Computed values

AlGa₂N₃ (P3m1) | HSE06@PBE | calculated band gap 3.52 eV; vs experimental value: AlGa2N3 (alloy, P63mc): band gap 4.09 eV (film, photoluminescence peak)
RuSi (F4̄3m) | GW (G0W0 from PBEsol) | calculated band gap 0.37 eV; vs experimental value: RuSi (P213): band gap 0.31 eV (activated resistivity)
ZrSe₃ (P2₁/m), -0.75% uniaxial strain parallel to [100] | GFN1-xTB (tight binding) | calculated band gap 0.00 eV; vs experimental value: unstrained ZrSe3 (ZrSe3 type, P21/m): optical gap 1.2 eV (optical absorption)
LiCu3O2 (Pn-3m) | r2SCAN+rVV10 | calculated band gap 0.00 eV
ordered InGa₀.₅Al₀.₅O₃ (P6̄m2), +0.8% uniaxial strain parallel to [0001] | DFT-PBE | calculated band gap 1.58 eV
Mn₂RhCoGe₂ (P6̄m2) | DFT-r2SCAN | calculated band gap 0.00 eV
RuCoSi4 (R-3m), at 6 GPa | SCAN | calculated band gap 0.00 eV
FeCoB (Amm2), +3% uniaxial strain parallel to [100] | LAK | calculated band gap 0.00 eV